With r2SCAN+rVV10, we obtain for RhCoNi3 (Imm2) a magnetic moment of 1.01 μB per atom.
With PBEsol, we obtain for a v_P× center in rhombohedral Al1 As1 In3 P3 (R3m) (32-atom host supercell, chemical potentials taken from the elemental phases) (remark: doubtful: it includes the strain energy of another functional's geometry) a ΔE_f of 2.95 eV.
With PBE, we obtain for a two-dimensional (2D) nanosheet of Al2 Ga2 S1 Se1 Te2 (remark: doubtful) an electron affinity χ of 4.09 eV.
With r2SCAN, we obtain for the (10-10) surface of wurtzite InSb (P63mc) (12.0 Å film) a computed E_g^dir of 0.888 eV. Measurements on bulk InSb (cubic, F-43m) find a band gap of 0.18 eV (300 K).
Calculations on a H_i× center in rhombohedral C1 Hf1 N3 Zr3 (R3m) (32-atom host supercell) with PBE yield a DOS near E_F (about ±0.4 eV) of 0.297 states/eV per atom.
With PBEsol, we obtain for layered α-lithium aluminate a heat of formation of -2.80 eV/atom. In the lab, LiAlO2 (phase not stated) shows a formation enthalpy of -1188.7 kJ/mol, or -3.0799 eV/atom (298 K).
With PBEsol, we obtain for Mg4SiGe (R-3m) a unit-cell parameter a of 4.486 Å, a lattice parameter c of 21.95 Å, a crystallographic density D_x of 2.578 g/cm^3, a mean nearest-neighbour distance of 2.741 Å and a closest atom–atom distance of 2.737 Å.
Calculations on a v_Mo× center in 2H-molybdenum disulfide (24-atom host supercell) with HSE06 (remark: doubtful: the moment doesn't fit the electron count, so bands are partly filled on this k-mesh) yield a computed HOMO-LUMO energy gap ΔE_HL of 0.000 eV, a net magnetic moment of the simulation cell (spin only) of 1.5 μB and a largest atomic spin magnetic moment of 0.187 μB.
With PBEsol, we obtain for spinel magnesium cobaltite a computed largest gap near E_F of 0.777 eV and a computed HOMO-LUMO energy gap ΔE_HL of 0.777 eV.
Calculations on a S_C center in trigonal C1 Hf1 N2 Zr2 (P-3m1) (substituted fraction x = 1/4) with RPBE (remark: doubtful: it includes the strain energy of another functional's geometry) yield a substitution energy of 0.61 eV.
With MACE-MPA-0 (machine-learned potential), we obtain for a neutral Sn-on-Cu antisite (site 1 of 3) in PdAu4Cu3Sn4 (C2/m) (36-atom cell, from the pure elements) a ΔE_f of 0.50 eV.
Calculations on Mg2CdZnO4 (C2/m) with r2SCAN (remark: doubtful: it includes the strain energy of another functional's geometry) yield a heat of formation of -2.16 eV/atom.
Calculations on a v_Pt× center (site 1 of 2) in tetragonal Fe12 Pd1 Pt3 (I4/mmm) (32-atom host supercell, chemical potentials taken from the elemental phases) with PBEsol yield a ΔE_f of 2.94 eV.
Calculations on As substituting for S in wurtzite CdS (P63mc) (1 in 18) with PBE yield a unit-cell parameter a of 4.201 Å, a lattice parameter c of 6.899 Å, an average bond length at the dopant site (4 nearest neighbors) of 2.632 Å and a relative change in mean atomic volume of 0.741 %.
With PBEsol, we obtain for CuPt-ordered In2AsSb (R3m) a unit-cell parameter a of 4.458 Å and a lattice parameter c of 21.87 Å.
With HSE06@PBE, we obtain for a (110) slab of chalcopyrite lithium indium diselenide (8.4 Å thick film) a computed E_g^dir of 2.763 eV. Experimentally, bulk LiInSe2 (Pna21) has a band gap of 2.85 eV.
Calculations on monoclinic Ge1 S1 Se5 Sn2 (Cm) with LDA (remark: doubtful: the gap is so narrow that the bands may be inverted) yield a hole effective mass (harmonic mean over directions) of 0.747 m_e.
With HSE03, we obtain for monoclinic Mo1 S6 Se2 W3 (Cm) a computed band gap of 1.19 eV.
Calculations on a (11-20) slab of trigonal ordered Si0.5Ge0.25Sn0.25 (P3m1) (H-capped slab of thickness 6.2 Å) with PBE yield an ionization potential of 5.09 eV.
With PBEsol, we obtain for the (100) surface of MnP-type NiSi (Pnma) (7.7 Å film) a DOS near E_F (about ±0.2 eV) of 0.548 states/eV per atom.
With PBE, we obtain for a neutral Ru-on-Ir antisite (site 2 of 2) in TiRuIr2O8 (Pmmm) (24-atom cell) a DOS near E_F (about ±0.4 eV) of 0.510 states/eV per atom, a spin polarization near E_F of -6.26 % and a largest atomic spin magnetic moment of 0.216 μB.
With PBEsol, we obtain for a (100) slab of tetragonal Al2 As1 Ga1 N2 (I-4m2) (10.1 Å thick film) a WF of 3.70 eV.
Calculations on a (100) slab of orthorhombic lanthanum ditelluride (LaTe2) (Pma2) (15.8 Å thick film) with vdW-DF yield a WF of 4.28 eV.
With GLLB-SC, we obtain for a two-dimensional (2D) nanosheet of monoclinic ordered GeS0.5Se0.5 (P21/m) (1L) a computed band gap of 2.10 eV. As measured, bulk GeS0.5Se0.5 (alloy, Pnma) has a band gap of 1.38 eV (polarised absorption and photoreflectance).
With PBE, we obtain for a (100) slab of tetragonal Al4 Cu1 Ru1 (P4/nmm) (10.3 Å thick film) an E_surf of 1.33 J/m^2.
With HSE06@PBE, we obtain for a two-dimensional (2D) nanosheet of rhombohedral ordered InSe0.5S0.5 (R3m) (number of layers: 2) (remark: doubtful) an ionization potential of 6.46 eV.
Calculations on a sheet of BiTeI (P63mc) (4 layers) with PBEsol+D3 (remark: doubtful) yield an ionization potential of 4.18 eV.
With PBE, we obtain for a (111) slab of cubic iron (Fe) (Fm-3m) (3.9 Å thick film) (remark: doubtful) an E_surf of 2.53 J/m^2. When Fe (phase not stated) is measured, the mean surface energy is 2 J/m² (high temperature, creep of wires).
With GLLB-SC, we obtain for a two-dimensional (2D) nanosheet of Hf1 S3 Se1 Zr1 a computed band gap of 1.75 eV.
Calculations on Hf2TiN3 (Immm) with PBE yield a unit-cell parameter a of 3.158 Å, a cell length b of 4.454 Å, a lattice parameter c of 9.453 Å, a crystallographic density D_x of 11.16 g/cm^3, a mean nearest-neighbour distance of 2.218 Å and a closest atom–atom distance of 2.213 Å.
With HSE06@PBE, we obtain for a (010) slab of monoclinic ordered Hg0.25Zn0.75S (Cm) (7.9 Å thick film) a computed band gap of 2.92 eV.
Calculations on a sheet of BN with HSE06 yield an ionization potential of 6.59 eV.